Simulation summary

[PW91] SnZnSSe, sheet, +1% uniaxial strain in its plane, at right angles to a shortest lattice vector: calculated energy gap = 0.30 eV
[DFT (PBE)] TiCrO3 (R32), ε_biax = +3% in the (0001) plane: net magnetization = 0.40 Bohr magnetons per atom
[GW (G0W0@PBE)] HfSnS2Se2 (P3m1): calculated energy gap = 1.32 eV
[DFT (PBEsol)] Ba3SnS5 (I4/mcm), ε_biax = +2% in the (001) plane: out-of-plane strain normal to (001) = -1.827 %
[PET-OMat-S (machine-learned potential)] ordered Sn0.125Si0.875 (Pm), ε_biax = -0.5% in the (001) plane: mean atomic volume = 21.9 Å^3/atom
[GW (G0W0@PBE)] Mo2SeTe3 (P3m1), -1% biaxial strain in the (0001) plane: calculated min. direct gap = 1.188 eV
[DFT-LDA] TiPtSiGe (Pmc2_1): near-Fermi-level density of states (DOS, window half-width ≈ 0.2 eV) = 0.587 states/eV per atom
[PBE+D3(BJ)] ordered Cd0.5Zn1.5SnO3 (Pmm2): unit-cell edge length a = 3.558 Å, b-axis length = 12.20 Å, lattice parameter c = 4.349 Å, calculated density = 5.646 g/cm^3, average nearest-neighbor distance = 2.033 Å, smallest first-neighbour distance of zinc = 1.950 Å
[DFT (PBEsol)] galena (lead monosulfide) (Fm-3m), +1.5% strain along the [001] axis, no transverse cell relaxation (remark: without LO-TO splitting): highest phonon wavenumber at q = 0 (without LO–TO splitting) = 74 cm-1 [expt.: unstrained PbS (Fm-3m): highest zone-centre phonon 65.04 cm⁻¹ (300 K, zone-centre TO phonon)]
[r²SCAN+rVV10] Al3PAs2 (P3m1): incompressibility = 82 GPa
[r2SCAN meta-GGA] La2MgPb (P6_3/mmc): calculated energy gap = 0.00 eV
[DFT (PBE)] Li2S3 (Cmc21): hole effective mass (harmonic mean over directions) = 1.379 mₑ
[DFT (PBEsol)] Ag3AsSe3 (R3c), ε_biax = +2.25% in the (0001) plane: E(ε) − E(0) = 2.596 meV atom⁻¹, average in-plane stress (tensile positive) = 1.015 GPa
[DFT-LDA] BiVP2Br2 (P-6m2): E_f = -0.42 eV per atom
[DFT (PBE)] NiBr2, sheet, -2% uniaxial strain in its plane, at right angles to a shortest lattice vector: E_vac − E_VBM = 5.75 eV
[WC] ordered Ta0.25Nb0.75Bi (Pmm2), under 6 GPa pressure: mean atomic volume = 21.9 Å^3/atom